First-principles data

compound  space group  system  functional  result  measured
LaYTl2S4  P2/m, #10  -  PBEsol  calculated bandgap energy 1.48 eV  -
Zr3PtSe8  P-3m1  at 1.5 GPa  r2SCAN+D3(BJ)  cell length a 3.738 Å; unit-cell parameter c 23.25 Å; mass density 6.497 g/cm^3; average nearest-neighbor distance 2.634 Å; minimum first-shell distance around Pt 2.510 Å; longest center-to-vertex distance in the Pt coordination polyhedron 2.510 Å  -
KCaI2Br  P1, #1  +2% biaxial strain in the (001) plane  r2SCAN  frequency of the lowest Γ-point optical mode (negative values denote imaginary frequencies) 33.64 cm⁻¹; average high-frequency dielectric constant 2.866; orientationally averaged refractive index in the long-wavelength limit 1.693  -
Mg4RhAg  P4/mmm, #123  at 3 GPa  HSE06  frequency of the lowest Γ-point optical mode (negative values denote imaginary frequencies) 72.27 cm⁻¹  -
HIrS2  P3m1, #156  -  PET-OMat-S (machine-learned potential)  V/N 16.8 Å³/atom  -
ZnGa2GeN4  Pm, #6  -  r2SCAN  calculated Eg^dir 1.326 eV  ZnGa2GeN4 (alloy, P63mc): band gap 3.02 eV
SrTiNiAs2  I-4m2  -  PBEsol  average DOS within approximately ±0.2 eV of the Fermi level 0.231 states/eV per atom; modulus of rigidity (Hill average) 32.05 GPa; Hill Young's modulus EH 83.75 GPa; stiffness matrix element C11 130.7 GPa; stiffness matrix element C12 55.32 GPa; stiffness matrix element C13 51.59 GPa  -
Sr2RuRhGe2  P-4m2, #115  -  revTPSS  V/N 22.4 Å³/atom  -